{"compound": "Mn3CdTe4", "space_group": "P-3m1, #164", "method": "PBE", "remark": "not the ground state", "lattice constant a [Å]": 4.240, "lattice constant c [Å]": 12.71, "density [g/cm³]": 6.610, "mean distance to the nearest neighbour [Å]": 2.893, "shortest distance from Mn to its first shell of neighbours [Å]": 2.849, "longest distance from Mn to its first shell of neighbours [Å]": 2.966}
{"compound": "ordered Cd0.5Hg0.5Se0.25S0.25Te0.5", "space_group": "Pmm2, #25", "method": "PBEsol", "lattice constant a [Å]": 4.429, "lattice constant b [Å]": 8.858, "lattice constant c [Å]": 6.217, "density [g/cm³]": 6.755, "mean distance to the nearest neighbour [Å]": 2.649}
{"compound": "NiRu2", "space_group": "P4/nmm, #129", "method": "WC", "density of states within about 0.2 eV of the Fermi level [states/eV per atom]": 1.290}
{"compound": "B2Al2N3P", "space_group": "Pmm2, #25", "method": "LDA", "density of states within about 0.2 eV of the Fermi level [states/eV per atom]": 0.172}
{"compound": "Bi7AsSe4", "space_group": "P3m1, #156", "system": "sheared by +1.5% between the [1-100] and [0001] axes", "method": "PBE+D3(BJ)", "mean distance to the nearest neighbour [Å]": 2.969, "shortest distance from Se to its first shell of neighbours [Å]": 2.915, "longest distance from Se to its first shell of neighbours [Å]": 3.274}
{"compound": "ordered Cd0.5Zn0.5S", "space_group": "P3m1, #156", "system": "[0001] axis strained uniaxially by -2.4%", "method": "Stillinger-Weber (force field)", "energy relative to the unstrained cell [meV/atom]": 4.751, "uniaxial stress, positive in tension [GPa]": -2.900}
{"compound": "L10 PtZn", "space_group": "P4/mmm, #123", "system": "using the FePt cell parameters", "method": "SCAN", "density of states within about 0.2 eV of the Fermi level [states/eV per atom]": 0.239, "mean Fermi velocity [10⁵ m/s]": 12.15}
{"compound": "Ni2PtCoCu4", "space_group": "P4/mmm, #123", "method": "PBE", "magnetic moment [μB/atom]": 0.33}
{"compound": "ordered Sc0.75Al0.25N", "space_group": "Pmmm, #47", "method": "PBE", "theoretical band gap [eV]": 0.32}
{"compound": "cesium hexabromoselenate(IV) (Cs2SeBr6)", "space_group": "Fm-3m, #225", "system": "(001) plane strained biaxially by +1%, remaining dimensions unchanged", "method": "WC", "theoretical band gap [eV]": 1.77}
{"compound": "ST12 carbon", "method": "PBEsol", "shear modulus (Hill average) [GPa]": 500.5, "Young's modulus (Hill average) [GPa]": 1073, "energy relative to the P63/mmc structure [meV/atom]": 854.8, "Poisson's ratio (Hill average)": 0.072, "Vickers hardness (empirical estimate) [GPa]": 75.58, "lab value": "C (diamond, Fd-3m): shear modulus 520 GPa, Young's modulus 1200 GPa (approximate value), Poisson's ratio 0.07 (indenter), Knoop hardness 7000 kgf/mm² (298 K)"}
{"compound": "ordered Sr0.5Ca0.5RuO3", "space_group": "Amm2, #38", "system": "[001] axis strained uniaxially by +0.8%", "method": "AM05", "density of states within about 0.2 eV of the Fermi level [states/eV per atom]": 0.685}
{"compound": "wurtzite silver(I) bromide", "method": "PBEsol", "elastic constant C33 [GPa]": 42.32, "elastic constant C44 [GPa]": 3.41, "Poisson's ratio (Hill average)": 0.449, "transverse speed of sound in a polycrystal [km/s]": 0.844, "elastic Debye temperature [K]": 93.32, "lab value": "AgBr (Fm-3m): Poisson's ratio 0.399, Debye temperature 140 K (calorimetric, Debye fit near T = 0.3 theta)"}
{"compound": "Zn3SSe2", "space_group": "I-4m2, #119", "method": "PBE", "density [g/cm³]": 4.768, "mean distance to the nearest neighbour [Å]": 2.428, "lattice constant a [Å]": 3.990, "lattice constant c [Å]": 16.90, "mean distance from the Zn site to its 4 nearest neighbours [Å]": 2.442}
{"compound": "V2Se3Te", "system": "sheet, on the lattice of Mo2Se3Te", "method": "HSE06", "magnetic moment [μB/atom]": 0.33}
{"compound": "ordered CdSe0.25S0.25Te0.5", "space_group": "P4/mmm, #123", "method": "PET-OMat-S (machine-learned potential)", "remark": "without LO-TO splitting", "highest zone-center phonon [cm-1]": 142}
{"compound": "RbHgCl3", "space_group": "Pm-3m", "system": "on the lattice of KHgCl3", "method": "r²SCAN", "remark": "doubtful: the gap is so narrow that the bands may be crossed or inverted", "theoretical smallest direct gap [eV]": 1.538}
{"compound": "Ta2FeMn2O8", "space_group": "C2/c, #15", "method": "PBE+U", "volume [Å³/atom]": 12.1}
{"compound": "AlCoIr2", "space_group": "P3m1, #156", "method": "PBEsol", "lattice constant a [Å]": 2.714, "lattice constant c [Å]": 8.225, "density [g/cm³]": 14.88, "mean distance to the nearest neighbour [Å]": 2.514}
{"compound": "SiS2-type beryllium dichloride", "system": "(001) in-plane biaxial strain of +2.4%", "method": "PET-OMat-S+D3(BJ) (machine-learned potential)", "volume [Å³/atom]": 22.9, "lab value": "unstrained BeCl2 (Ibam): volume 22.58 Å³/atom (diffraction)"}
{"compound": "Rh3Pd", "space_group": "Pm-3m, #221", "method": "PBEsol", "bulk modulus [GPa]": 271}
{"compound": "RuBiO3", "space_group": "R3c, #161", "system": "(11-20) in-plane biaxial strain of -1%", "method": "PBEsol", "volume [Å³/atom]": 11.7}
{"compound": "Al4AgNi2Ru", "space_group": "R-3m, #166", "system": "(0001) in-plane biaxial strain of +3.6%", "method": "PBE", "volume [Å³/atom]": 14.2}
{"compound": "Zn2CdSSe2", "space_group": "Cm, #8", "system": "[100] axis strained uniaxially by -0.5%", "method": "PBE", "volume [Å³/atom]": 24.1}
{"compound": "As2Se3", "system": "sheet, +1.6% uniaxial strain along a shortest lattice vector", "method": "LDA", "theoretical smallest direct gap [eV]": 1.657}
{"compound": "ZrZn3", "space_group": "Pm-3m", "method": "LDA", "density of states within about 0.2 eV of the Fermi level [states/eV per atom]": 0.632, "mean Fermi velocity [10⁵ m/s]": 4.371, "shear modulus (Hill average) [GPa]": 55.45, "Young's modulus (Hill average) [GPa]": 144.3, "elastic constant C11 [GPa]": 161.9, "elastic constant C12 [GPa]": 100.7}
{"compound": "NiO", "system": "sheet, +1.6% uniaxial strain in its plane, at right angles to a shortest lattice vector", "method": "HSE06", "largest spin moment on one atom [μB]": 1.224}
{"compound": "paraelectric LN", "method": "SevenNet-0 (machine-learned potential)", "volume [Å³/atom]": 11.2, "lab value": "volume 10.29 Å³/atom (diffraction)"}
{"compound": "anatase TiO2", "space_group": "I41/amd", "system": "-2% uniaxial strain along [001]", "method": "GFN1-xTB (tight binding)", "lowest optical phonon at the zone centre (negative if imaginary) [cm⁻¹]": 29.29}
{"compound": "SbB7P8", "space_group": "Pmm2", "method": "PBE+D3(BJ)", "theoretical band gap [eV]": 0.00}
{"compound": "ordered In0.125Al0.875N", "space_group": "Cm, #8", "method": "PBEsol", "lattice constant a [Å]": 21.10, "lattice constant b [Å]": 3.158, "lattice constant c [Å]": 5.487, "density [g/cm³]": 3.910, "mean distance to the nearest neighbour [Å]": 1.900, "β of the conventional cell [°]": 105.0}
{"compound": "CuW", "space_group": "P4/nmm, #129", "method": "r²SCAN", "remark": "without LO-TO splitting", "highest zone-center phonon [cm-1]": 225}